Compound; Space group; experiment; Functional; Result
Cu4LaO8Sr2(061) surface; Cmmm, No. 65; -; r²SCAN; specific surface energy 0.86 J/m^2
As3Mg2PSi2; C2, No. 5; -; HSEsol, of the electrons alone, at long wavelengths; "Δn 0.052; refractive index n 2.882"
AlCNSi; Pmn21, No. 31; -; r2SCAN, of the electrons alone, at long wavelengths; "Δn 0.108; refractive index n 2.316"
Cl7Nb3; Cmce, No. 64; volume 22.77 Å³/atom (diffraction); r2SCAN+rVV10; volume per atom 22.8 Å³/atom